With DFT (r2SCAN), we obtain for C₁₂H₃₀I₄N₂ (C2/m, No. 12) (pressurized to 6 GPa) a V/N of 8.7 Å³/atom. As measured, C12H30I4N2 (C2/m) at ambient pressure has a volume of 11.72 Å³/atom (295 K, diffraction).